DFT results

CrW3Ta2C6 (Cm)
functional: WC
remark: doubtful: it includes the strain energy of another functional's geometry
formation enthalpy: -0.22 eV atom⁻¹

MgFeCr4O8 (Imm2), +0.75% uniaxial strain along [100]
functional: PBEsol
maximum spin magnetic moment on a single atom: 3.532 μ_B

CdZnSeTe (Pm), -1% biaxial strain in the (001) plane
functional: HSE06@PBE
computed smallest direct gap: 1.347 eV

V2TaN3 (P-6m2)
functional: PBEsol
remark: doubtful
electronic density of states near the Fermi level (within about 0.2 eV): 0.123 states/eV per atom

Ni2Mn (I4/mmm)
functional: PBE
formation enthalpy: 0.00 eV atom⁻¹

AlGa3In2N6 (Cm), -0.75% biaxial strain in the (100) plane
functional: PBEsol
cell volume per atom: 12.4 Å³/atom

NiClI, two-dimensional structure, +2.4% biaxial strain in its plane
functional: PBEsol
remark: doubtful
ionisation energy: 4.94 eV

TiCrCN (Cm), +1.5% biaxial strain in the (001) plane, other dimensions held
functional: r2SCAN+rVV10
magnetization M: 0.00 μB/atom

AlGa3TlSb5 (R3m)
functional: PET-MAD-S 1.6+D3(BJ) (machine-learned potential)
K_0: 48 GPa

Hf2ZrS6 (P-3m1), +0.75% uniaxial strain along [1-100]
functional: r2SCAN+D3(BJ)
computed E_gap: 1.22 eV

Sn (Pm-3m)
functional: MS2
mean Fermi velocity ⟨v_F⟩: 13.44 10⁵ m/s

ScTaO4 (scandium tantalate) (Cmmm), -1.6% biaxial strain in the (001) plane
functional: PBEsol
computed smallest direct gap: 2.579 eV

titanium dioxide(B)
functional: PBE
theoretical density: 3.634 g/cm3
mean nearest-neighbour distance: 1.861 Å
length of lattice vector a: 12.27 Å
lattice constant b: 3.756 Å
unit-cell edge length c: 6.625 Å
∠(a, c) of the conventional cell: 107.0 °
experiment: density 3.73 g/cm³ (TiO2(B), monoclinic), a = 12.179, b = 3.741, c = 6.525 Å (powder, diffraction, on the paper's own axes)

α-PbF2 (Pnma), +3.6% biaxial strain in the (001) plane
functional: LDA
conduction-band effective mass: 0.81 m₀

nitratine (sodium nitrate) (R-3c), -1% biaxial strain in the (0001) plane
functional: PBE
ε_zz (z normal to the (0001) plane): 1.124 %

Al2PdGe2 (P-3m1)
functional: PBE
remark: doubtful: it includes the strain energy of another functional's geometry
formation enthalpy: -0.10 eV atom⁻¹

InAlSb2 (R3m)
functional: PBE
theoretical density: 4.834 g/cm3
mean nearest-neighbour distance: 2.735 Å
length of lattice vector a: 4.538 Å
unit-cell edge length c: 22.26 Å
average distance from the Al site to its 4 nearest neighbors: 2.732 Å

FeRu (Pm-3m)
functional: PBE
cell volume per atom: 13.0 Å³/atom

Hf3Si3N8 (P-6)
functional: GLLB-SC
computed E_gap: 4.23 eV

SrNiPt (Imma)
functional: SevenNet-0 (machine-learned potential)
lowest optical-branch frequency at the BZ center (negative for an imaginary mode): 60.64 cm⁻¹

OsV2B2 (P4/mnc)
functional: PBE
maximum spin magnetic moment on a single atom: 0.000 μ_B

orthorhombic SrSnO3 (Pnma)
functional: GLLB-SC
conduction-band effective mass: 0.36 m₀

MoHf3C2N2 (P4mm)
functional: MACE-MPA-0 (machine-learned potential)
cell volume per atom: 11.7 Å³/atom

GaTlPAs (Pmm2)
functional: PET-MAD-S 1.6 (machine-learned potential)
K_0: 61 GPa

TeCrO6 (Amm2)
functional: r2SCAN+rVV10
theoretical density: 4.446 g/cm3
mean nearest-neighbour distance: 1.754 Å
length of lattice vector a: 7.097 Å
lattice constant b: 5.372 Å
unit-cell edge length c: 5.400 Å
average distance from the Te site to its 6 nearest neighbors: 1.896 Å

SrBa2Si6N2O12 (P3)
functional: GLLB-SC
conduction-band effective mass: 0.49 m₀

TaK3O8 (I-42m), -1.6% biaxial strain in the (001) plane
functional: PET-OMAD-S (machine-learned potential)
cell volume per atom: 14.7 Å³/atom

ordered PbS0.5Se0.5 (P4/nmm)
functional: HSE06@PBE
computed smallest direct gap: 0.668 eV
experiment: PbS0.5Se0.5 (alloy, Fm-3m): band gap 0.33 eV (300 K)

In2Ga2Al3P7 (I-4m2)
functional: PBE0
computed smallest direct gap: 2.965 eV

CSi5 (Imm2)
functional: PBE
formation enthalpy: 0.13 eV atom⁻¹

SiC (silicon carbide) (I-4m2)
functional: PBEsol
electronic density of states near the Fermi level (within about 0.2 eV): 0.216 states/eV per atom

C15 Al2Sc, -0.75% uniaxial strain along [111]
functional: PBEsol
electronic density of states near the Fermi level (within about 0.2 eV): 0.605 states/eV per atom
E(ε) − E(0): 0.504 meV/atom
uniaxial stress (tension positive): -1.263 GPa